DFT (LDA) run on ZrHf3O8 (P-42m, #111) (remark: without LO-TO splitting) finished: highest phonon wavenumber at q = 0 (without LO–TO splitting) = 728 cm⁻¹
DFT-PBE run on NaCl-type rubidium chloride, on the lattice of KCl (remark: without LO-TO splitting) finished: highest phonon wavenumber at q = 0 (without LO–TO splitting) = 143 cm⁻¹; vs experiment: RbCl (Fm-3m): highest zone-centre phonon 118 cm⁻¹ (film, far-infrared transmission)
PET-OMat-S (machine-learned potential) run on CoAuIn2 (Cmmm) (remark: without LO-TO splitting) finished: highest phonon wavenumber at q = 0 (without LO–TO splitting) = 212 cm⁻¹
DFT-PBEsol run on zinc telluride (ZnTe) (P6_422, #181), +1.5% biaxial strain in the (0001) plane (remark: without LO-TO splitting) finished: highest phonon wavenumber at q = 0 (without LO–TO splitting) = 199 cm⁻¹; vs experiment: unstrained ZnTe (F-43m): highest zone-centre phonon 176.8 cm⁻¹ (inelastic neutron scattering at room temperature)
rigid-ion Morse (force field) run on SnGeO4 (Cmmm), +1% biaxial strain in the (001) plane (remark: without LO-TO splitting) finished: highest phonon wavenumber at q = 0 (without LO–TO splitting) = 894 cm⁻¹
DFT-PBE run on RuBiO3 (R3c, #161) (remark: without LO-TO splitting) finished: highest phonon wavenumber at q = 0 (without LO–TO splitting) = 524 cm⁻¹
PET-OMAD-S+D3(BJ) (machine-learned potential) run on sinoite (disilicon dinitride oxide), -1.2% biaxial strain in the (010) plane (remark: without LO-TO splitting) finished: highest phonon wavenumber at q = 0 (without LO–TO splitting) = 1066 cm⁻¹
AM05 run on sphalerite-type cadmium telluride (remark: without LO-TO splitting) finished: highest phonon wavenumber at q = 0 (without LO–TO splitting) = 142 cm⁻¹; vs experiment: highest zone-centre phonon 141 cm⁻¹ (Raman scattering)
MEAM (force field) run on L12 Pt3Ti (Pm-3m, #221), -1.2% biaxial strain in the (001) plane (remark: without LO-TO splitting) finished: highest phonon wavenumber at q = 0 (without LO–TO splitting) = 311 cm⁻¹
PET-OMAD-S (machine-learned potential) run on 2H-copper indium oxide (remark: without LO-TO splitting) finished: highest phonon wavenumber at q = 0 (without LO–TO splitting) = 706 cm⁻¹; vs experiment: CuInO2 (3-layer polytype, R-3m): highest zone-centre phonon 678 cm⁻¹ (powder, Raman)
MACE-MPA-0 (machine-learned potential) run on BiAgPCl, freestanding sheet (remark: without LO-TO splitting) finished: highest phonon wavenumber at q = 0 (without LO–TO splitting) = 249 cm⁻¹
PET-OMAD-S (machine-learned potential) run on molybdenum diselenide (MoSe2), freestanding sheet, +2% uniaxial strain in its plane, at right angles to a shortest lattice vector, other dimensions held (remark: without LO-TO splitting) finished: highest phonon wavenumber at q = 0 (without LO–TO splitting) = 353 cm⁻¹